At the r²SCAN level, orthorhombic ordered In0.25Al0.75P0.5As0.5 in Pmm2 (-0.8% uniaxial strain parallel to [100]) shows a volume of 22.8 Å³ per atom.
According to PET-OMat-S (machine-learned potential), FePb2TaO6 in Fm-3m (-2% biaxial strain in the (111) plane) has an energy relative to the unstrained cell of 11.60 meV/atom and a mean in-plane stress, positive in tension of -7.353 GPa.
According to r²SCAN, rhombohedral PbCdSe2 in R-3m (+3% (0001) biaxial strain, out-of-plane dimension fixed) has a mean electron mass of 0.20 electron masses.
At the GLLB-SC level, monoclinic ordered MoSSe0.25Te0.75 in Cm (-0.8% isotropic strain within the (100) plane) shows a mean electron mass of 0.72 electron masses.
According to PET-OMat-S (machine-learned potential), monoclinic ordered PtGe0.125Si0.875 in Pm (remark: without LO-TO splitting) has a top optical phonon of 403 cm⁻¹.
According to PBE+D3(BJ), SnPt2S6 in P-3m1 (+2% biaxial strain in the (0001) plane, other dimensions held) has a theoretical band gap of 0.26 eV.
According to r²SCAN, orthorhombic MgAg2 in Immm (remark: doubtful: it includes the strain energy of another functional's geometry) has an energy of formation of -0.15 eV per atom.
At the HSE06@PBE level, rhombohedral BiGaO3 in R-3c shows a theoretical band gap of 3.68 eV.
According to GW (G0W0 from PBE), B1 SrSe has a theoretical smallest direct gap of 4.129 eV. When SrSe (Fm-3m) is measured, the smallest direct gap is 4.47 eV (single crystal, optical spectra).
According to GGA-PBE, cubic CaZrO3 in Pm-3m (at 3 GPa) has a theoretical band gap of 3.37 eV.
At the WC level, HfW in Pm-3m shows a density of states within about 0.2 eV of the Fermi level of 1.567 states/eV per atom and a mean Fermi velocity of 5.028 10⁵ m/s.
At the GGA-PBEsol level, orthorhombic SbB2N3 in Cmc21 shows an energy of formation of -0.45 eV per atom.